DFT results

Crystal, Symmetry, System, Theory, Remark, Result, measured
W2V2S7Te, P3m1, -, LDA, -, density of states within about 0.4 eV of the Fermi level 0.459 states/eV per atom; spin polarisation near the Fermi level -8.75 %; largest spin moment on one atom 0.438 μB, -
SrCaNi4As4, "C2/m, no. 12", +3% strain applied along the [100] axis, SevenNet-0 (machine-learned potential), -, "energy relative to the unstrained cell 2.465 meV/atom; uniaxial stress, positive in tension 1.521 GPa", -
La2BiAlO6, "P4/mmm, no. 123", -, MACE-MPA-0 (machine-learned potential), -, volume 14.2 Å³ per atom, -
fluorite-type LaH2, Fm-3m, +0.75% uniaxial strain along [001], PBEsol, -, volume 14.6 Å³ per atom, unstrained LaH2 (Fm-3m): volume = 15.17 Å³/atom (diffraction)
Sr2HfRuO6, "I4/m, no. 87", -, MACE-MPA-0 (machine-learned potential), -, lowest optical phonon at the zone centre (negative if imaginary) -36.25 cm⁻¹, -
Sc2GaN3, "C2/m, no. 12", -, PBE, -, calculated band gap 0.85 eV, -
CsCl-type cesium auride, "Pm-3m, no. 221", -2.4% strain applied along the [001] axis, PBE+D4, -, "energy relative to the unstrained cell 1.236 meV/atom; uniaxial stress, positive in tension -0.411 GPa", -
IrAl3, "Pmm2, no. 25", -, MACE-MPA-0 (machine-learned potential), -, volume 14.3 Å³ per atom, -
Sn2GeSi, "Pmm2, no. 25", -, revTPSS, doubtful, density of states within about 0.2 eV of the Fermi level 0.061 states/eV per atom, -
Bi6SSe4Te4, -, freestanding sheet, LDA, -, electron effective mass 0.09 electron masses, -
Ge3Sn3N8, "P-6, no. 174", -, PBE, -, density 5.535 g/cm³; mean distance to the nearest neighbour 1.918 Å; lattice constant a 8.513 Å; lattice constant c 3.279 Å; mean distance from the Sn site to its 4 nearest neighbours 2.040 Å, -
HfSi2, Immm, -, PBE, without LO-TO splitting, highest zone-center phonon 275 cm⁻¹, -
Sn3Si5, R3m, -, PET-MAD-S 1.6 (machine-learned potential), -, bulk modulus 64 GPa, -
WTiSSe3, "P3m1, no. 156", ε_biax = -1.5% in the (0001) plane, r2SCAN+rVV10, -, calculated band gap 0.00 eV, -
Li2NiMn3O8, "R-3m, no. 166", ε_biax = +0.5% in the (0001) plane, LDA+U, not the ground state, magnetic moment 0.79 μB per atom, "unstrained LiNi0.5Mn1.5O4 (alloy, spinel): saturation moment per atom = 0.469 μB (4.2 K)"
Li2TiWO6, "R3, no. 146", -, mBJ, -, hole mass (harmonic mean over directions) 2.485 m_e, -
Si5C3Ge2, "P3m1, no. 156", -, PET-MAD-S 1.6 (machine-learned potential), without LO-TO splitting, highest zone-center phonon 843 cm⁻¹, -
Ni2PCl, "P-4m2, no. 115", -, PBE, -, volume 15.9 Å³ per atom, -
TaW3S8, Pmm2, -, GFN1-xTB (tight binding), without LO-TO splitting, highest zone-center phonon 446 cm⁻¹, -
Ge4SeS7, -, freestanding sheet, PBE, doubtful, electron affinity 5.59 eV, -
TiIrO4, Pmmm, -, rSCAN, -, density of states within about 0.4 eV of the Fermi level 0.246 states/eV per atom, -
Ge5Si9, R3m, "-4.5% biaxial strain in the (0001) plane, other dimensions held", PBEsol, -, "energy relative to the unstrained cell 64.06 meV/atom; mean in-plane stress, positive in tension -11.73 GPa", -
gallium arsenide, -, -, PBE+D3(BJ), -, bulk modulus 67 GPa, "bulk modulus = 78 GPa (single crystal, undoped, ultrasound)"
ZrSn3S8, -, sheet, PBEsol, -, electron effective mass 0.35 electron masses, -